- In2NAs [P-4m2], Ge substituting for As, 1 in 8: GGA-PBEsol DOS within ~0.4 eV of EF 0.248 states/eV per atom
- A15 Ti3Pt: GGA-PBE unit-cell parameter a 5.042 Å; vs experiment: a = 5.03 Å (consensus of five earlier reports)
- Y3InN4 [Cmmm], neutral interstitial O atom, 32 atoms per supercell, pure elements as reference: GGA-PBEsol E_form -0.38 eV
- Sn2PtS4Se2 [P-3m1], Br substituting for S (next to 3 Sn), 1 in 16: rev-vdW-DF2 unit-cell parameter a 3.715 Å, lattice parameter c 17.19 Å, average distance from the dopant site to its 3 nearest neighbors 2.884 Å, volume change per atom 2.346 %
- ordered In0.5Al0.5Sb (11-20) surface [R3m], slab thickness = 9.0 Å: HSE IP 5.12 eV
- PtNiAl2 [Pmn21]: GGA-PBE DOS within ~0.2 eV of EF 0.354 states/eV per atom
- InGaAlN3 [P21]: revPBE+D3(BJ) conduction-band effective mass 0.20 m_e
- ZrTaSnSe6 [P3m1], neutral Sn antisite on the Zr site, 36 atoms per supercell, pure elements as reference: vdW-DF-cx (remark: doubtful: it includes the strain energy of another functional's geometry) E_form 3.74 eV